Calculated properties

MgGeV2O8 in Amm2, orthorhombic by LDA → enthalpy of formation -2.27 eV/atom
Sr3CrO4F in I4/mcm by r2SCAN → net magnetization 0.00 Bohr magnetons per atom
CoNi3B2 in Fmm2, orthorhombic, +2% [001] uniaxial strain, lateral dimensions fixed by WC → density of states N(E) averaged over approximately EF ± 0.2 eV 0.742 states/eV per atom, spin polarization P close to the Fermi level -16.23 %, maximum local spin moment 0.617 μB
ordered Ba0.5Ca0.5TiO3 in Imm2, orthorhombic, -3% [100] uniaxial strain, lateral dimensions fixed by rigid-ion Morse (force field) (remark: doubtful) → total energy per atom referenced to zero strain 11.54 meV/atom, uniaxial normal stress (compression negative) -10.51 GPa
ordered Cd0.5Zn0.5SnO2 in P4/nmm, tetragonal by PBE+D3(BJ) → enthalpy of formation -1.11 eV/atom
Ruddlesden-Popper Sr2ZrO4 in I4/mmm, tetragonal by r2SCANh → calculated direct gap Eg,dir 4.744 eV
SrSc2TiO6 in R3, rhombohedral by LDA (remark: doubtful) → effective mass of electrons 4.31 m₀
MnFe in P4/mmm, tetragonal, -3% isotropic strain within the (100) plane by MEAM (force field) → total energy per atom referenced to zero strain 16.37 meV/atom, avg. in-plane stress (+ = tension) -7.305 GPa
In2PSb in P3m1, +1.5% uniaxial strain along [0001] by PBE → lowest q = 0 optical phonon frequency ν_opt (minus sign if imaginary) 38.96 1/cm
Cu2GeSnO4 in P4mm by rev-vdW-DF2 → volumetric mass density 5.639 g/cc, mean nearest-neighbour distance 1.995 Å, lattice constant a 3.782 Å, unit-cell edge length c 7.875 Å, ⟨d⟩ from the Ge site to its 4 NNs 2.131 Å
CdSnO3 in R32 by MACE-MPA-0+D3(BJ) (machine-learned potential) → bulk modulus B0 147 GPa [experimental value: CdSnO3 (phase not stated): bulk modulus = 185 GPa]
ZrTiN2 in R-3m, +1.6% biaxial strain in the (0001) plane, other dimensions held by PBEsol → mean nearest-neighbour distance 2.195 Å, minimum first-shell distance around Zr 2.263 Å, longest center-to-vertex distance in the Zr coordination polyhedron 2.263 Å
Al3B5N8 in Cm, monoclinic, uniaxial [100] strain of +2% by HSE06@PBE → calculated direct gap Eg,dir 4.729 eV
PbWS3Se in P3m1, trigonal, lattice parameters set to SnWS3Se values by rev-vdW-DF2 → mean nearest-neighbour distance 2.567 Å, ⟨d⟩ from the Pb site to its 6 NNs 2.632 Å
ScGaO3 in I4/mcm, tetragonal by LDA → cell volume per atom 10.0 Å3/atom
Cd3Hg2S3Se2 in R3m, -1% biaxial strain in the (0001) plane by PET-MAD-S 1.6+D3(BJ) (machine-learned potential) → lowest q = 0 optical phonon frequency ν_opt (minus sign if imaginary) 16.78 1/cm
RbYS2 in R-3m, rhombohedral, +2% biaxial (11-20) strain at constant perpendicular cell length by GW (G0W0@PBE) → calculated direct gap Eg,dir 4.365 eV
RbMnBi in P4/nmm by LAK → calculated direct gap Eg,dir 0.575 eV
Y4Ti3SnO14 in R-3m, rhombohedral by r2SCAN → lattice constant a 7.205 Å, unit-cell edge length c 17.62 Å, volumetric mass density 5.296 g/cc, mean nearest-neighbour distance 2.031 Å, minimum first-shell distance around Sn 2.049 Å, longest center-to-vertex distance in the Sn coordination polyhedron 2.049 Å
ordered Hf0.5Zr0.5Si0.5Ge0.5 in Pm, monoclinic, -1% isotropic strain within the (001) plane by LAK → density of states N(E) averaged over approximately EF ± 0.2 eV 0.280 states/eV per atom
HfSeTe, two-dimensional crystal by PBE → enthalpy of formation -1.10 eV/atom
Na2Ge2Cl3Br3 in P-4m2 by SevenNet-l3i5 (machine-learned potential) → cell volume per atom 30.8 Å3/atom
BiSb3Se2Te4 in R3m by PBE+D3(BJ) → cell volume per atom 30.1 Å3/atom
β-MgPd3 by PET-OMat-S (machine-learned potential) → cell volume per atom 15.6 Å3/atom
2H-SiC in P63mc, at 5 GPa by PBE → cell volume per atom 10.3 Å3/atom [experimental value: SiC (P63mc) at ambient pressure: volume = 10.34 Å³/atom (diffraction)]
ThCr2Si2-type Co2ScSi2 by PBE → calculated energy gap 0.00 eV
LuIn2GaO6 in R3, rhombohedral by vdW-DF-cx → calculated energy gap 1.84 eV
NiHfO3 in R-3, rhombohedral, FM ordering by PBE+U → calculated energy gap 4.13 eV
2H-tungsten(IV) selenide, +2.4% isotropic strain within the (0001) plane by GFN1-xTB (tight binding) → total energy per atom referenced to zero strain 13.14 meV/atom, avg. in-plane stress (+ = tension) 4.470 GPa
Pb2CoMgO4 in P4/mmm, tetragonal by PBEsol → calculated energy gap 0.00 eV
FeCoNi2 in P-3m1, trigonal by AM05 → density of states N(E) averaged over approximately EF ± 0.2 eV 1.024 states/eV per atom, mean Fermi velocity ⟨vF⟩ 2.956 10⁵ m/s, spin polarization P close to the Fermi level -62.77 %, maximum local spin moment 2.410 μB
O3-type sodium thiochromite in R-3m, rhombohedral by PBEsol → enthalpy of formation -0.96 eV/atom